BiRhO3 (Pnma): calculated and measured properties

Band gap. Calculations give 1.39 eV with evGW0, 0.80 eV with mBEEF, 1.19 eV with G0W0 with spin-orbit coupling, 0.65 eV with r2SCAN+rVV10, 0.64 eV with r2SCAN, 0.44 eV with OFR2, 1.22 eV with GW (G0W0 from r2SCAN), 0.32 eV with PBEsol and 1.71 eV with HSE06. Experiment gives 1.3 eV (powder, diffuse reflectance).